LaRh3 [No. 166] (under 12 GPa pressure) was studied in RPBE, where its cell volume per atom equals 17.5 A^3/atom. As measured, LaRh3 (R-3m) at ambient pressure has a volume of 18.06 Å³/atom (diffraction).
SrC2N2S2 [No. 15] ((001) in-plane biaxial strain of -2%) was studied in r2SCAN, where its cell volume per atom equals 18.7 A^3/atom. In experiments on unstrained SrC2N2S2 (C2/c), the volume is 19.12 Å³/atom (diffraction).
Within PBEsol, L12 Pd3Au [Pm-3m] (+1% biaxial strain in the (110) plane) is found to have a cell volume per atom of 15.3 A^3/atom.
CuPt-ordered Ga2PAs was studied in SevenNet-l3i5 (machine-learned potential), where its cell volume per atom equals 22.1 A^3/atom.
Within GFN1-xTB (tight binding), RuCo2NiSi8 [No. 65] (under 2.5 GPa pressure) is found to have a cell volume per atom of 14.5 A^3/atom.
Sr2ZnN2 [I4/mmm] was studied in PBEsol, where its cell volume per atom equals 18.5 A^3/atom. In the lab, it shows a volume of 19.24 Å³/atom (diffraction).
Within PBEsol, NaSn2 [Fd-3m] is found to have a cell volume per atom of 29.1 A^3/atom. In experiments on NaSn2 (C2/m), the volume is 28.91 Å³/atom (150 K, diffraction).
Within LDA, zinc-blende InP [F-43m] is found to have a cell volume per atom of 24.7 A^3/atom. As measured, it has a volume of 25.03 Å³/atom (diffraction).
rutile SnO2 [P42/mnm] (+1.5% biaxial strain in the (001) plane) was studied in PW91, where its cell volume per atom equals 13.2 A^3/atom. Experiment gives unstrained SnO2 (P42/mnm) a volume of 11.97 Å³/atom (diffraction).
Na2Fe2B2O7 [P-31c] was studied in PBE+U, where its cell volume per atom equals 13.2 A^3/atom.
Within PBEsol, Pb2Ge [Fm-3m] is found to have a cell volume per atom of 29.6 A^3/atom.
Within SevenNet-l3i5 (machine-learned potential), AgLaTa2O7 [No. 123] is found to have a cell volume per atom of 15.2 A^3/atom.
Ba2NbSnO6 [No. 123] (under 5 GPa pressure) was studied in PBE, where its cell volume per atom equals 14.2 A^3/atom.
zinc blende magnesium telluride was studied in PBE+D3(BJ), where its cell volume per atom equals 32.9 A^3/atom. In experiments on MgTe (P63mc), the volume is 33.00 Å³/atom (diffraction).
HfTiPtSe6 [No. 156] ((0001) in-plane biaxial strain of +1.5%) was studied in PBE+D3(BJ), where its cell volume per atom equals 22.3 A^3/atom.
Within PBE, Sc2V2GeSi [No. 99] (+2% axial strain in the [100] direction) is found to have a cell volume per atom of 16.9 A^3/atom.
cerium monoxide (CeO) [No. 160] (under 9 GPa pressure) was studied in PBEsol (remark: not the ground state), where its cell volume per atom equals 18.1 A^3/atom.
CrMoN2 [No. 25] ((001) in-plane biaxial strain of -1.5%) was studied in vdW-DF-cx, where its cell volume per atom equals 8.8 A^3/atom.
Within PET-OMat-S (machine-learned potential), IrPdSi2 [Pmm2] is found to have a cell volume per atom of 14.1 A^3/atom.
CdZnTe2 [No. 166] was studied in PET-OMat-S (machine-learned potential), where its cell volume per atom equals 26.5 A^3/atom.
Within PBE, lithium hydroxide (LiOH) [No. 160] is found to have a cell volume per atom of 7.9 A^3/atom. As measured, LiOH (P4/nmm) has a volume of 9.08 Å³/atom (diffraction).
cubic barium zirconate [No. 221] was studied in PET-OMat-S (machine-learned potential), where its cell volume per atom equals 15.2 A^3/atom. Measurements on BaZrO3 (Pm-3m) find a volume of 14.73 Å³/atom (diffraction).
Within r2SCAN, Na2O [Fm-3m] is found to have a cell volume per atom of 13.8 A^3/atom. As measured, it has a volume of 14.25 Å³/atom (diffraction).
Ga2AlP2As [No. 119] was studied in PBEsol, where its cell volume per atom equals 21.0 A^3/atom.
wurtzite ZnS [P63mc] (started as wurtzite) was studied in optB88-vdW, where its cell volume per atom equals 20.1 A^3/atom. Measurements on it find a volume of 19.81 Å³/atom (diffraction).
VTiGeSi3 [No. 5] was studied in PET-MAD-S 1.6 (machine-learned potential), where its cell volume per atom equals 13.6 A^3/atom.
Within r2SCAN+rVV10, Ti2WVO8 [Cmmm] (remark: not the ground state) is found to have a cell volume per atom of 10.6 A^3/atom.
HfTaN2 [No. 187] was studied in LDA, where its cell volume per atom equals 10.7 A^3/atom.
Within SevenNet-0 (machine-learned potential), Ba2ZrRuO6 [No. 225] ((001) in-plane biaxial strain of -3%) is found to have a cell volume per atom of 13.8 A^3/atom.
Within PET-MAD-S 1.6+D3(BJ) (machine-learned potential), S [P3121] is found to have a cell volume per atom of 24.9 A^3/atom. As measured, S (Fddd) has a volume of 26.15 Å³/atom (293 K, diffraction).
PdCu5 [No. 12] ((010) in-plane biaxial strain of +1.6%) was studied in PBE, where its cell volume per atom equals 12.9 A^3/atom.
Ti2P2As3I3 [Cm] was studied in PBE+D3(BJ), where its cell volume per atom equals 24.3 A^3/atom.